DFT results

formula, symmetry, case, lab value, functional, volume per atom [Å3/atom]
Y2ZrO5, P-1, -, -, LDA, 12.9
Mg11NiCu8Sn10, R3m, nonmagnetic calculation, -, r2SCAN, 20.1
Hg2MoTe2O8, C2/c, -, -, r2SCAN, 19.4
Li3BaC2, C2/m, -, -, PBEsol, 19.4
Cs2Hg3I8, Cm, -, "volume 45.23 Å³/atom (294 K, diffraction)", r2SCAN+rVV10, 44.3
Cu3NbSe2S2, Cmm2, -, -, r2SCAN+rVV10, 21.1
Zr2NbSi, I-4, -, -, r2SCAN, 19.3
Ca7Mg5Te4O24, P1, -, -, r2SCAN, 11.5
HoAgSb2, P4/nmm, -, -, PBEsol, 23.2
Ga4P4Se3S13, P1, -, -, r2SCAN+rVV10, 23.8
KSn2I4Br, I4/mcm, -, -, r2SCAN+rVV10, 35.8
Th2Tc3Ga, Cmcm, -, -, r2SCAN, 19.5
zinc-blende ZnSe, F-43m, -, volume 22.55 Å³/atom (diffraction), r2SCAN+rVV10, 22.4
Na2MoO3(TeO3), R3, -, -, r2SCAN, 13.8
Rb2CdF4, I4/mmm, -, -, r2SCAN, 19.3
Tb2Mg3Si3O12, I41/acd, -, -, r2SCAN, 10.7